Calculated properties

Experimentally, undoped CdSiAs2 (chalcopyrite, I-42d) has a band gap of 1.55 eV (298 K, direct). Calculations on Hf replacing Cd in chalcopyrite cadmium silicon arsenide [I-42d] (1 in 10) with WC yield a calculated largest energy gap near the Fermi level of 0.643 eV and a calculated gap between the highest occupied and lowest unoccupied levels of 0.000 eV. With r²SCAN, we obtain for a neutral vacancy on the Sb sublattice (next to 1 Al, 1 Ga and 2 In) in In3GaAl2Sb6 [P2] (24-atom cell) a calculated largest energy gap near the Fermi level of 0.282 eV and a calculated gap between the highest occupied and lowest unoccupied levels of 0.000 eV. With GAM, we obtain for a neutral vacancy on the Se sublattice (next to 2 Sn and 1 Ti) in a sheet of TiSnS3Se (36-atom cell) (remark: doubtful) a calculated largest energy gap near the Fermi level of 0.448 eV. Calculations on Ga4PAs2Sb [P-42m] with HSE06 yield a calculated largest energy gap near the Fermi level of 0.860 eV and a calculated gap between the highest occupied and lowest unoccupied levels of 0.860 eV. Calculations on a neutral vacancy on the S sublattice (site 2 of 4) in TlCr5S8 [C2/m] (28-atom cell) with HSE06 (remark: not the ground state) yield a calculated largest energy gap near the Fermi level of 0.332 eV, a calculated gap between the highest occupied and lowest unoccupied levels of 0.303 eV, a cell spin magnetic moment of 32 μ_B and a largest single-site spin moment (m_max) of 3.435 μ_B. Calculations on a neutral vacancy on the Sn sublattice in MgSc2SnN4 [Pmm2] (32-atom cell) with B3PW91 (remark: doubtful: the moment doesn't fit the electron count, so bands are partly filled on this k-mesh) yield a calculated largest energy gap near the Fermi level of 1.487 eV, a calculated gap between the highest occupied and lowest unoccupied levels of 0.000 eV, a cell spin magnetic moment of 2.997 μ_B and a largest single-site spin moment (m_max) of 0.938 μ_B. With HSE06, we obtain for Zn6Se5Te [Cm] a calculated largest energy gap near the Fermi level of 2.004 eV and a calculated gap between the highest occupied and lowest unoccupied levels of 2.004 eV. With HSE06, we obtain for an isolated sheet of UO2F2 (uranyl fluoride) a calculated largest energy gap near the Fermi level of 5.032 eV and a calculated gap between the highest occupied and lowest unoccupied levels of 5.032 eV. With rVV10, we obtain for C replacing N (site 1 of 2) in CoN2O2I [Pnma] (1 in 16) (remark: doubtful: the cell isn't fully relaxed) a calculated largest energy gap near the Fermi level of 0.730 eV and a calculated gap between the highest occupied and lowest unoccupied levels of 0.427 eV. With HSE06, we obtain for Br substituting for S in BeCd3S4 [I-42m] (25% Br) a calculated largest energy gap near the Fermi level of 1.208 eV and a calculated gap between the highest occupied and lowest unoccupied levels of 0.000 eV. Experimentally, undoped ScNbO4 (monoclinic wolframite-type, P2/c) has a band gap of 4.8 eV (powder, UV-vis diffuse reflectance). With r²SCAN, we obtain for Ge substituting for Nb in ScNbO4 [Pnc2] (1 in 8) a calculated largest energy gap near the Fermi level of 3.670 eV and a calculated gap between the highest occupied and lowest unoccupied levels of 0.000 eV. With r²SCAN, we obtain for Cu replacing Mg in MgAgCl3 [P-31m] (1 in 6) a calculated largest energy gap near the Fermi level of 2.424 eV and a calculated gap between the highest occupied and lowest unoccupied levels of 0.576 eV. Calculations on neutral antisite Li on the Na sublattice in NaLi2InF6 [R3] (40-atom cell) with HSE06 yield a calculated largest energy gap near the Fermi level of 7.620 eV and a calculated gap between the highest occupied and lowest unoccupied levels of 7.620 eV. Calculations on FrOsF6 [R-3] with HSE06 yield a calculated largest energy gap near the Fermi level of 3.709 eV, a calculated gap between the highest occupied and lowest unoccupied levels of 3.709 eV and a largest single-site spin moment (m_max) of 1.744 μ_B. Calculations on N replacing P in B4PAs2Sb [Pmm2] (1 in 8) with LDA yield a calculated largest energy gap near the Fermi level of 0.641 eV and a calculated gap between the highest occupied and lowest unoccupied levels of 0.641 eV. Calculations on Ca3Al3Si2NbO14 [P321] with HSE06 yield a calculated largest energy gap near the Fermi level of 5.692 eV and a calculated gap between the highest occupied and lowest unoccupied levels of 5.692 eV.